First-principles data

1. W2MoS5Se (space group Cm), sheet, 2 layers: PBE+D3(BJ) (remark: doubtful) electron effective mass m* 0.76 m_0
2. rock-salt ScN: WC V/N 11.2 Å³/atom [experiment: volume = 10.94 Å³/atom (diffraction)]
3. TiIrO4 (space group Cmmm): PBE a-axis lattice constant 6.485 Å, lattice parameter b 6.532 Å, lattice constant c 3.091 Å
4. GeTiN₂O (space group No. 4): LDA (remark: doubtful: it includes the strain energy of another functional's geometry) ΔH_f -1.38 eV/atom
5. Cd2SSe (space group R-3m), neutral S vacancy, 28-atom cell, from the pure elements: PBEsol energy of formation 1.88 eV
6. ordered GeTe₀.₇₅S₀.₂₅ (space group No. 160): PBEsol θ_D from elastic constants 250.7 K
7. AlGa₂In₂As₅ (space group No. 160), (11-20) slab, 8.3 Å thick: PBEsol average nearest-neighbour interatomic distance 2.492 Å, extent of the slab's atomic coordinates along the surface normal 7.174 Å, minimum nearest-neighbour distance 2.429 Å
8. AlMg₃ (space group No. 194): PBEsol highest zone-center phonon frequency of the computed cell 278.4 cm⁻¹
9. InGaAlAs3 (space group P3m1), (11-20) surface, 8.2 Å film: HSE06 conduction band minimum below the vacuum level 3.78 eV
10. GaLiS₂ (space group No. 160), (11-20) slab, 9.0 Å thick: HSE06@PBE calculated E_gap 2.84 eV [experiment: bulk GaLiS2 (Pna21): band gap = 3.93 eV (300 K, optical absorption)]
11. CoNi3 (space group I4/mmm): MEAM (force field) (remark: without LO-TO splitting) highest Γ-point phonon frequency 318 cm⁻¹
12. ordered KCl₀.₅Br₀.₅ (space group No. 166), (11-20) slab, 6.8 Å thick: PBE (remark: doubtful: it includes the strain energy of another functional's geometry) specific surface energy 0.25 J/m2
13. 6H-SiC, C-site N (site 2 of 3), N doping level: 4.17%: PBEsol (remark: doubtful) total spin moment per cell 0.279 Bohr magnetons, largest local magnetic moment (spin contribution) 0.013 Bohr magnetons
14. AlInScN₃ (space group No. 9): PBE isotropic shear modulus μ (Hill approximation) 62.67 GPa, Hill Young's modulus E_H 164.8 GPa
15. AlSc₅N₆ (space group No. 12), (100) slab, 14.1 Å thick: PBE calculated E_gap 0.20 eV
16. orthorhombic Cu₂GeSe₃: r2SCAN (remark: doubtful: it includes the strain energy of another functional's geometry) ΔH_f -0.30 eV/atom [experiment: formation enthalpy = -173.9 kJ/mol (298 K, EMF)]